Benchmark for C8H12O2S (P21)

### Volume
| source | value | notes |
|---|---|---|
| measured | 9.14 Å³/atom | 150 K, diffraction |
| r2SCAN+rVV10 | 8.67 Å³/atom | calculated |